DFT results

MACE-MPA-0 (machine-learned potential) predicts that Ni2GeSi (Pmc21) (-1.5% uniaxial strain along [100]) has a volume of 12.8 Å³ per atom.
PET-OMat-S (machine-learned potential) predicts that Nb2TiMoO8 (Pmmm) (remark: doubtful: it relaxed to a cell whose proportions differ from the given one's by over 8%) has a lowest optical phonon at the zone centre (negative if imaginary) of -171.8 cm⁻¹.
r²SCAN gives BaCaZr2O6 (Amm2, orthorhombic) (remark: doubtful: it includes the strain energy of another functional's geometry) a formation energy of -3.52 eV per atom.
As measured, AgF2 (Pbca) has a volume of 13.59 Å³/atom (diffraction). PBE+D3(BJ) predicts that silver(II) fluoride (P4_2/mnm, tetragonal) has a volume of 15.0 Å³ per atom.